DFT results

VOF3 [Pnc2] (-0.75% biaxial strain parallel to (100)) was studied in PET-OMat-S+D3(BJ) (machine-learned potential), where its mean atomic volume equals 13.5 Å^3/atom. Experiment gives unstrained VOF3 (P21/c) a volume of 13.02 Å³/atom (183 K, diffraction).
Within PET-OMAD-S (machine-learned potential), zincblende SnSb is found to have a formation energy from the elements of 0.24 eV per atom.
Ga5P3Sb2 [R3m] was studied in DFT-r2SCAN, where its D_calc equals 4.835 g/cm^3, its mean nearest-neighbor separation equals 2.428 Å, its lattice constant a equals 4.049 Å, its unit-cell parameter c equals 49.71 Å and its ⟨d⟩ from the Ga site to its 4 NNs equals 2.485 Å.
Within PBE+U, CaAgFeF6 [P-31c] is found to have a net magnetization of 0.56 μ_B/atom.
Within PET-OMat-S (machine-learned potential), HfNb3Mo2C3 [P3m1] is found to have a mean atomic volume of 14.0 Å^3/atom.
Sc2BGe2 [I4/mmm] was studied in SevenNet-0 (machine-learned potential) (remark: doubtful: it relaxed to a cell whose proportions differ from the given one's by over 8%), where its formation energy from the elements equals -0.10 eV per atom.
HfZn3 [Pm-3m] was studied in DFT (LDA), where its computed bandgap equals 0.00 eV.
Au3Ag5 [Pm] was studied in EAM (force field), where its VRH shear modulus G equals 32.50 GPa and its Young's modulus E in the Hill approximation equals 89.13 GPa.
Ga2Al2P3As [Pm] (+3.6% biaxial strain parallel to (100)) was studied in DFT (LDA), where its electron effective mass equals 0.09 m0.
Within DFT-PBE, Sn2Si6CGe7 [P3m1] (remark: doubtful: it includes the strain energy of another functional's geometry) is found to have a formation energy from the elements of 0.26 eV per atom.
BaSrHf2O6 [P4/mmm] (-1.5% biaxial strain parallel to (001)) was studied in PET-MAD-S 1.6+D3(BJ) (machine-learned potential), where its strain energy per atom equals 8.490 meV per atom and its average in-plane normal stress (+ tensile, − compressive) equals -6.604 GPa.
thortveitite-type Mg2As2O7 (+1.5% biaxial strain parallel to (010)) was studied in PET-OMat-S (machine-learned potential), where its minimum optical phonon frequency ω_min at the Γ point (imaginary modes negative) equals -79.98 cm^-1.
Au2AgIn [Amm2] was studied in optB86b-vdW, where its density of states within about 0.2 eV of the Fermi energy equals 0.320 states/eV per atom.
Within WC, Fe2Co [I4/mmm] (remark: not the ground state) is found to have a net magnetization of 1.59 μ_B/atom.
ZrTi3O8 [Cm] (uniaxial strain ∥ [100]: +2%) was studied in DFT-PBEsol, where its mean atomic volume equals 12.1 Å^3/atom.
Cr2OSI2 [Pmm2] was studied in rev-vdW-DF2 (remark: doubtful: the gap is so narrow that the bands may be crossed or inverted), where its computed bandgap equals 0.07 eV.
Within HSE06@PBE, NaPF4 [R-3m] is found to have a computed minimum direct band gap of 4.589 eV.
Within PET-OMat-S (machine-learned potential), FeCo2NiB2 [Cm] (-2% biaxial strain parallel to (010)) is found to have a strain energy per atom of 9.177 meV per atom and an average in-plane normal stress (+ tensile, − compressive) of -8.544 GPa.
BiSbSeTe2 [C2/m] (+0.8% biaxial strain parallel to (100)) was studied in r²SCAN+D3(BJ), where its strain energy per atom equals 0.986 meV per atom and its average in-plane normal stress (+ tensile, − compressive) equals 0.624 GPa.
Zr3TiSe8 [Amm2] was studied in DFT-PBEsol (remark: doubtful: it relaxed to a cell whose proportions differ from the given one's by over 8%; without LO-TO splitting), where its highest-frequency Γ mode without LO–TO splitting equals 297 cm^-1.
Within DFT-PBE, Sc3AlN4 [Pm] (uniaxial strain ∥ [100]: +2%) is found to have an electron effective mass of 0.70 m0.
Within PET-MAD-S 1.6 (machine-learned potential), Pb3Zr2TiO9 [Amm2] (pressurized to 4 GPa) is found to have a mean atomic volume of 13.5 Å^3/atom.
Cs3HoBr6 [Fm-3m] was studied in SevenNet-l3i5 (machine-learned potential), where its minimum optical phonon frequency ω_min at the Γ point (imaginary modes negative) equals -26.11 cm^-1.
Pb2ZrTiO6 [P4mm] was studied in DFT-HSE06, where its computed bandgap equals 3.68 eV.